formula; space group; case; functional; result; experimental value
Ti; P6/mmm; +1.5% shear strain between [11-20] and [0001]; PET-MAD-S 1.6 (machine-learned potential); "energy difference ΔE with respect to the unstrained lattice 0.682 meV per atom; shear stress 0.797 GPa"; -
MgGeN2; R-3m, rhombohedral; -; PBE; average electron effective mass 0.40 m_0; -
rock-salt RbBr; Fm-3m; -; PBE; "Hill shear modulus 6.32 GPa; modulus of elasticity (Hill average) 16.11 GPa; elastic stiffness coefficient c11 27.06 GPa; elastic stiffness coefficient c12 4.28 GPa; elastic stiffness coefficient c44 4.17 GPa; Poisson's ratio (Hill) 0.274"; shear modulus = 6.5 GPa (298 K, Hill average of single-crystal elastic constants, ultrasonic), Young's modulus = 16.71 GPa (NaCl structure, polycrystal, 298 K, Voigt-Reuss-Hill average of single-crystal constants, from single-crystal elastic constants), C11 = 31.85 GPa (rock salt, single crystal), C12 = 4.73 GPa (single crystal, 220 K), C44 = 3.8 GPa (cubic, single crystal, 300 K), Poisson's ratio = 0.301 (rock salt, single crystal, 300 K, Hill average of measured single-crystal constants, ultrasonic pulse)
fcc Al; -; +1% strain applied along the [001] axis; MEAM (force field); "energy difference ΔE with respect to the unstrained lattice 0.359 meV per atom; axial stress under uniaxial loading (tensile positive) 0.694 GPa"; -
rock-salt TiN; Fm-3m; +2.4% uniaxial strain along [111]; GFN1-xTB (tight binding); "energy difference ΔE with respect to the unstrained lattice 4.680 meV per atom; axial stress under uniaxial loading (tensile positive) 6.242 GPa"; -
alpha-GeTe; R3m; -; rSCAN; ΔE_f -0.03 eV atom⁻¹; formation enthalpy = -7.8 kcal/mol (298 K)
zinc-blende BP; F-43m; -; PET-OMAD-S (machine-learned potential); cell volume per atom 11.5 Å³/atom; volume = 11.68 Å³/atom (diffraction)
Rb3As; P6_3/mmc, hexagonal; -; PBEsol; "calculated density 3.288 g/cm³; average nearest-neighbor distance 3.495 Å; lattice parameter a 6.026 Å; c 10.64 Å; average Rb-site bond length (first coordination sphere) 3.824 Å"; a = 6.05 Å (Na3As type)